* hexagonal CsMgCl3 in P63/mmc: PBEsol+D3(BJ) average volume per atom 25.8 Å³/atom
* pilsenite (Bi4Te3), +1.5% (0001) biaxial strain: DFT (LDA) average volume per atom 33.5 Å³/atom [experiment: unstrained Bi4Te3 (R-3m): volume = 34.22 Å³/atom (diffraction)]
* K3VO4 in No. 121, at 4 GPa: PET-OMat-S (machine-learned potential) average volume per atom 19.1 Å³/atom [experiment: K3VO4 (I-42m) at ambient pressure: volume = 17.82 Å³/atom (diffraction)]
* zinc-blende SiGe in F-43m, at 4 GPa: DFT-PBEsol average volume per atom 20.5 Å³/atom
* Mg2SSe in Cm: DFT (LDA) average volume per atom 24.1 Å³/atom
* Y2Al5BN8 in No. 156, at 3 GPa: PET-OMat-S (machine-learned potential) average volume per atom 11.6 Å³/atom
* Sn2Se3S in Cm: r²SCAN+rVV10 average volume per atom 25.6 Å³/atom
* NiAs-type CrTe: DFT-PBEsol average volume per atom 20.9 Å³/atom [experiment: volume = 21.31 Å³/atom (diffraction)]